First-principles data

PdTiZr2Si4 (Pm) by SevenNet-0 (machine-learned potential) (remark: doubtful: it relaxed to a cell whose proportions differ from the given one's by over 8%) -> E_f -0.7 eV atom⁻¹
rutile vanadium(IV) oxide (P4_2/mnm), (100) surface plane, 9.2 Å thick layer by DFT (PBE) -> DOS within ~0.2 eV of E_F 0.406 states/eV per atom, spin polarisation in the vicinity of the Fermi level 97.95 %, max. atomic spin moment m_s 1.376 μB
AlB2-type Al2Th, neutral vacancy on the aluminum sublattice, 36-atom supercell, Al-rich conditions by DFT (PBEsol) -> E_form 2.0 eV
AsP (R3m), (11-20) surface, 5.4 Å film by PBE+D3(BJ) -> calculated band-gap energy 0.3 eV; vs measured: bulk AsP (alloy, Cmce): band gap 0.23 eV (FTIR absorption)
hcp caesium, (0001) surface plane, 4.4 Å thick layer by DFT (PBE) -> DOS within ~0.2 eV of E_F 1.106 states/eV per atom
Nb2O5 (Pbam) by r2SCAN meta-GGA -> density 3.679 g/cm^3, lattice parameter c 3.543 Å, avg. distance from Nb to its 5 NNs 1.928 Å; vs measured: Nb2O5 (phase not stated): density 4.55 g/cm³
NiRuHf2 (Fm-3m) by DFT (PBE) (remark: without LO-TO splitting) -> highest phonon wavenumber at q = 0 (without LO–TO splitting) 161 cm-1
NbMoS4 (Pmma) by PBE+D3(BJ) -> unit-cell parameter a 11.88 Å, lattice parameter b 3.231 Å, lattice parameter c 5.605 Å, density 4.896 g/cm^3, average nearest-neighbour interatomic distance 2.417 Å, mean interlayer distance 5.938 Å
WMoSi4 (Cmmm), neutral Mo vacancy, 36-atom cell by r2SCAN meta-GGA -> DOS within ~0.4 eV of E_F 0.123 states/eV per atom
MoW2TaN4 (P-3m1), substitutional niobium impurity at the tantalum site, sublattice concentration 1/4 by r2SCAN meta-GGA -> unit-cell parameter a 2.858 Å, lattice parameter c 11.59 Å, ⟨d_NN⟩ (dopant site, 6-fold coordination) 2.229 Å, ΔV/V (per-atom volumes) -0.012 %
stannous oxide (Pmn2_1), sheet, 1 ML by r2SCAN+rVV10 -> electron affinity χ 2.8 eV; vs measured: SnO (P4/nmm): electron affinity 3.8 eV (printed film about 4 nm thick, UPS)
alpha-titanium(III) chloride (R-3), neutral vacancy on the titanium sublattice, 32-atom simulation cell by PBE+D3(BJ) (remark: doubtful) -> DOS within ~0.4 eV of E_F 0.497 states/eV per atom, spin polarisation in the vicinity of the Fermi level 72.60 %
3R-indium(II) selenide, sheet, 2-layer by PBE+D3 -> electron affinity χ 4.6 eV; vs measured: InSe (layered, R3m): electron affinity 4.45 eV (few layers)
hcp Pb (P63/mmc), (0001) surface, 17.5 Å film by LDA (VWN) (remark: doubtful: it includes the strain energy of another functional's geometry) -> γ_surf 0.4 J/m2; vs measured: Pb (Fm-3m): mean surface energy 0.56 J/m² (generally measured just below melting point)
chalcopyrite magnesium silicon arsenide by DFT (PBEsol) -> unit-cell parameter a 5.936 Å, lattice parameter c 10.61 Å, density 3.591 g/cm^3, average nearest-neighbour interatomic distance 2.425 Å, shortest interatomic distance d_min 2.361 Å; vs measured: a = 5.908, c = 10.6 Å
KSn2Cl5 (I4/mcm), In substituting for Sn, 12.5% In by LAK -> net μ_spin per cell 1 μB, max. atomic spin moment m_s 0.415 μB